trigonal Hf2S5Se3Ta2 (P3m1), neutral S_Se (site 2 of 3), 36 atoms/cell by HSE06+D3(BJ) → density of states within about 0.4 eV of the Fermi level 0.284 states/eV per atom
monoclinic Sr2CoWO6 (strontium cobalt tungstate) (P21/c), Mo_W, substitution level 1/4 by LC-ωPBE (remark: doubtful) → calculated widest gap near the Fermi level 7.710 eV, calculated gap between filled and empty levels 7.710 eV
BaAgZn2 (R-3m) by rev-vdW-DF2 → calculated band gap 0.00 eV
Cd2Hg4STe5 (P3m1), neutral Te vacancy (site 3 of 5), 36-atom cell, from the pure elements by DFT (r2SCAN) → formation energy 2.68 eV
rhombohedral La3O3Se (R-3), neutral v_Se, 28 atoms/cell by DFT (r2SCAN) → net spin moment of the cell 0.000 μB, largest spin moment on one atom 0.030 μB
orthorhombic Al2Ca3Si2(010) surface (Immm), 6.7 Å thick film by hybrid DFT (HSE06) → calculated band gap 0.00 eV
YAgS2 (C2/m) by DFT (r2SCAN) → volume 23.4 Å³ per atom
monoclinic Pd7Ti3 (C2/m) by PET-OMAD-S (machine-learned potential) → shear modulus (Hill average) 82.50 GPa, Young's modulus (Hill average) 215.0 GPa, Poisson's ratio (Hill average) 0.303, longitudinal speed of sound in a polycrystal 5.377 km/s, transverse speed of sound in a polycrystal 2.859 km/s, elastic Debye temperature 389.0 K
rhombohedral HfSe6SnZr (R3), free-standing 2D crystal, 1L by rVV10 → cleavage energy 0.37 J/m²
tetragonal Ga2YZn (P4/mmm) by hybrid DFT (HSE06) → density of states within about 0.4 eV of the Fermi level 0.277 states/eV per atom
Ba2Cd2SeS3O16 (P1) by DFT-PBEsol → volume 13.7 Å³ per atom
tetragonal Nb8Ti (I4/mmm), Mo_Nb (next to 6 Nb and 2 Ti), substitution level 1/24 by r2SCAN+D3(BJ) → density of states within about 0.4 eV of the Fermi level 1.348 states/eV per atom
α-SnO (P4/nmm) by r2SCAN+D3(BJ) → volume 17.2 Å³ per atom; vs experimental value: volume 17.46 Å³/atom (diffraction)
orthorhombic GeTaTe4 (Cmc21), free-standing 2D crystal, 1L by MS-PBEl (remark: doubtful) → density of states within about 0.2 eV of the Fermi level 0.449 states/eV per atom
trigonal S2Se2SnV (P-3m1), Sb_Sn, substitution level 1/4 by r2SCAN+rVV10 (remark: doubtful: it includes the strain energy of another functional's geometry) → substitution energy 1.20 eV
trigonal Be2CaP2(10-11) surface (P-3m1), 8.7 Å thick film by hybrid DFT (HSE06) → calculated band gap 1.80 eV